With Stillinger-Weber (force field), we obtain for the (010) Hg₃S₂Se surface (Cm) (19.0-Å-thick slab) a surface energy per unit area of 0.60 J m-2.
Calculations on epsilon-InSe (P-6m2) with PBE+D3(BJ) yield a unit-cell edge length a of 4.037 Å, a c-axis lattice parameter of 16.61 Å, a theoretical density of 5.490 g/cm³, a mean nearest-neighbour distance of 2.661 Å and an average interlayer spacing of 8.306 Å. Experiment gives it a = 4.005, c = 16.64 Å (X-ray diffraction). Experiment gives InSe (phase not stated) a density of 5.55 g/cm³.
Calculations on VTaO₄ (vanadium tantalum oxide) (Cmmm) with r2SCAN meta-GGA yield a net spin moment of 0.33 μ_B/atom.
With DFT (PBEsol), we obtain for the (112̄0) Pb₂CGe surface (R3m) (9.9-Å-thick slab) a mean nearest-neighbour distance of 2.271 Å, an extent of the slab's atomic coordinates along the surface normal of 8.573 Å and a minimum interatomic distance of 1.886 Å.
Calculations on the (010) ordered PtGe₀.₅Si₀.₅ surface (Pmc2₁) (12.2-Å-thick slab) with DFT (PBE) yield a mean nearest-neighbour distance of 2.420 Å, an extent of the slab's atomic coordinates along the surface normal of 10.67 Å and a minimum interatomic distance of 2.340 Å.
With PET-MAD-S 1.6 (machine-learned potential), we obtain for Sc3Al2N5 (Immm) a ΔHf of -1.86 eV/atom.
Calculations on a Ni substitutional on Co (NiCo) in CsCo₂As₂ (cesium cobalt arsenide) (I4/mmm) (substituted fraction x = 1/10) with r2SCAN meta-GGA yield a substitutional energy of 0.05 eV.
With MACE-MPA-0 (machine-learned potential), we obtain for LuNaSSe (I4₁md) a volume per atom of 23.0 Å^3/atom.
With DFT (PBEsol), we obtain for a (010) slab of TiVS₂ (titanium vanadium sulfide) (thickness: approx. 12 Å, indexing: ordered cell, substitution: Zr for outermost Ti) a calculated band gap of 0.00 eV.
With DFT (PBEsol), we obtain for the (100) orthorhombic RuB₂ surface (7.1-Å-thick slab) a surface energy per unit area of 2.95 J m-2.
Calculations on neutral interstitial O (Oᵢ) in LaZnPO (Pmmn) (biaxially strained by +0.5% in the (100) plane (ordered-cell indices), supercell of 32 atoms) with DFT (PBE) yield a maximum host-atom displacement of 0.428 Å.
With MACE-MPA-0 (machine-learned potential), we obtain for ScAlO₃ (scandium aluminum oxide) (R3c) an elastic stiffness coefficient c44 of 101.5 GPa, a frequency of the highest optical mode at Γ in the computed cell of 693.9 cm-1, a Poisson's ratio from the Hill-averaged bulk and shear moduli of 0.260, a polycrystalline longitudinal sound velocity of 8.927 km s⁻¹, an isotropic aggregate VS of 5.085 km s⁻¹ and a θD from elastic constants of 780.6 K. Measurements on ScAlO3 (Pnma) find a longitudinal speed of sound of 9.25 km/s (polycrystal, bulk density 4.15 g/cm3). Measurements on ScAlO3 (perovskite, Pnma) find a transverse speed of sound of 5.72 km/s (isotropic aggregate value).
Calculations on a vanadium substitutional on W in ordered W₀.₅Mo₀.₅Te₂ (P6̄m2) (substituted fraction x = 1/4) with rev-vdW-DF2 yield a unit-cell edge length a of 3.544 Å, a c-axis lattice parameter of 13.94 Å, an average of the 6 shortest interatomic distances from the doping site of 2.691 Å and a ΔV_atom/V_atom of -0.595 %.
Calculations on a neutral missing S atom (VS) (site 1 of 4) in a sheet of Mo₃S₄Te₂ (27 atoms per supercell) with DFT (PBEsol) (remark: doubtful) yield an E_vac − E_CBM of 3.99 eV.
Calculations on β-PbF₂ with DFT (PBE) yield a ΔHf of -2.39 eV/atom. As measured, it has a formation enthalpy of -676.13 kJ/mol (beta).
Calculations on intermetallic MnNiZn₂ (P4/mmm) with DFT-LDA yield a lowest optical phonon frequency at Γ (imaginary shown as negative) of 162.4 cm-1.
Calculations on an Al substitutional on Ge (AlGe) (next to 1 Mo, 5 Si and 4 W) in W₂MoGe₂Si₄ (Cm) (substituted fraction x = 1/6) with WC (remark: doubtful: it includes the strain energy of another functional's geometry) yield a substitutional energy of -0.57 eV.
With r2SCAN meta-GGA, we obtain for the (001) surface of ZrTi4N5 (I4/m) (8.6 Å film) a surface energy per unit area of 1.46 J m-2.
Calculations on a (110) slab of Na₂Se (sodium selenide) (≈10 Å thick, Na → Ag substitution at the outermost Na sites) with DFT (PBEsol) yield a calculated band gap of 0.48 eV.
With AM05, we obtain for MoGeSi (I4mm) a density of states N(E) averaged over approximately EF ± 0.4 eV of 0.194 states/eV per atom.
Calculations on InMnO₃ (indium manganese oxide) (P6₃/mmc) with HSE06 hybrid DFT (remark: not the ground state) yield a largest on-site spin moment of 3.309 μ_B. In the lab, InMnO3 (hexagonal manganite, P63cm) shows an ordered moment of 3.25 μB (for Mn, 1.5 K, neutron powder diffraction).
With DFT (PBEsol), we obtain for Si substituting for Ga (site 1 of 2) in InGa2Al2As5 (Cm) (1 in 6) a unit-cell edge length a of 7.071 Å, a b-axis length of 4.070 Å, a c-axis lattice parameter of 16.73 Å, an average of the 4 shortest interatomic distances from the doping site of 2.416 Å and a ΔV_atom/V_atom of 0.041 %.
With DFT (PBEsol), we obtain for Nb₂CSn MAX phase a density of states N(E) averaged over approximately EF ± 0.4 eV of 0.475 states/eV per atom.
Calculations on Hg4Te3S (P-43m) with DFT (PBEsol) yield a ΔHf of -0.13 eV/atom.